Simulation summary

Q: What does DFT-PBEsol give for an orthorhombic TiIrO4(1 0 0) slab (Pmn21, No. 31) (9.2 Å film)?
A: The density of states N(E) averaged over approximately EF ± 0.2 eV is 0.487 states/eV per atom.

Task: estimate the DFT-r2SCAN result for tetragonal Rh3PtAl4 (P4/mmm, No. 123).
Answer: E_f -1.11 eV per atom

Q: What does DFT-r2SCAN give for neutral V_Cu (10-fold site) in rhombohedral LaNiCu2 (R3m, No. 160) (32-atom cell, from the pure elements)?
A: The defect formation enthalpy ΔHf is 0.76 eV.

Task: estimate the vdW-DF-cx result for neutral V_Pt in cubic Ta6PtSn (Pm-3, No. 200) (32-atom cell).
Answer: density of states N(E) averaged over approximately EF ± 0.4 eV 1.087 states/eV per atom

Q: What does DFT-r2SCAN give for monoclinic LiMgFeO3 (C2, No. 5)?
A: The unit cell dimension a is 5.038 Å, the b is 8.945 Å and the c is 2.961 Å.

Task: estimate the N12 result for P_O (site 4 of 5) in monoclinic Bi2Se3O10 (C2/c, No. 15) (1 in 20).
Answer: M_tot per cell 1.002 μ_B and max. atomic spin moment ms 0.385 μ_B

Task: estimate the DFT-HSE06 result for Ga_B in h-BN (5.56% Ga).
Answer: computed largest energy gap near the Fermi level 4.864 eV and computed occupied-unoccupied gap 4.864 eV
In the lab, undoped BN (hexagonal, P63/mmc) shows a band gap of 6.4 eV (approximate).

Task: estimate the DFT-PBEsol result for tetragonal Cu8Sb (I4/mmm, No. 139).
Answer: average volume per atom 12.5 Å³/atom

Task: estimate the DFT-PBEsol result for monoclinic ThTlTe2Br (P21/m, No. 11).
Answer: E_f -1.05 eV per atom

Q: What does r²SCAN+rVV10 give for hexagonal Co2AgAl (P-6m2, No. 187)?
A: The net magnetization is 0.75 Bohr magnetons per atom.

Task: estimate the DFT-PBEsol result for a monoclinic In2S3(0 1 0) slab (P21/m, No. 11) (13.6 Å film).
Answer: computed min. direct gap 1.298 eV
When bulk In2S3 (β, I41/amd) is measured, the smallest direct gap is 2.03 eV (300 K, optical).

Q: What does r²SCAN+D3(BJ) give for Zn2In2S5 (R3m)?
A: The average volume per atom is 21.7 Å³/atom.
In the lab, it shows a volume of 22.00 Å³/atom (diffraction).